- GaInO₃ (R3c): PBE0@PBE computed energy gap 3.72 eV [measured: GaInO3 (β-Ga2O3 type, C2/m): band gap = 3.3 eV (approximate)]
- baddeleyite-type NbNO (P2₁/c), (001)-oriented surface, 5.1 Å thick film: LDA computed energy gap 1.63 eV [measured: NbNO (P21/c): band gap = 2.1 eV (film)]
- MgCO3 (Pnma): HSE06 computed energy gap 6.62 eV
- CoNi₃Si₂ (P2₁/m), (010)-oriented surface, 7.3 Å thick film: LDA computed energy gap 0.00 eV
- Ti2STe2Se, sheet: WC computed energy gap 0.00 eV
- Fe2AlB2 (Cmmm), (100) surface, 4.3 Å film: r2SCAN computed energy gap 0.00 eV [measured: bulk Fe2AlB2 (Cmmm): band gap = 0 eV (metallic, no gap)]
- SnGe₂SeTe₂ (P3m1): HSE06 computed energy gap 0.54 eV
- Hf₂NiCu (Amm2): optB88-vdW computed energy gap 0.00 eV
- wurtzite aluminum phosphide (P6₃mc), (101̄0)-oriented surface, 13.5 Å thick film: HSE06@PBE computed energy gap 2.52 eV [measured: bulk AlP (phase not stated): band gap = 2.5 eV (at 0 or 4 K)]
- 2H-tin disulfide (P3̄m1): PBEsol+D3(BJ) computed energy gap 1.11 eV [measured: band gap = 2.3 eV (hexagonal)]
- SnBiSbTe₄ (R3m): HSE06 computed energy gap 0.51 eV
- spinel cadmium chromium selenide (Fd3̄m): mBJ computed energy gap 1.03 eV [measured: band gap = 1.32 eV (spinel)]
- Mg₄AsBr₅ (P6̄2m): r2SCAN computed energy gap 2.40 eV
- ordered Hf₀.₅Ti₀.₅S₂ (P2/m): HSE03 computed energy gap 0.91 eV
- ScCuTe2 (P3m1): WC computed energy gap 0.21 eV
- Sn₃PtSe₈ (C2/m), two-dimensional crystal, 2-layer stack: GLLB-SC computed energy gap 1.63 eV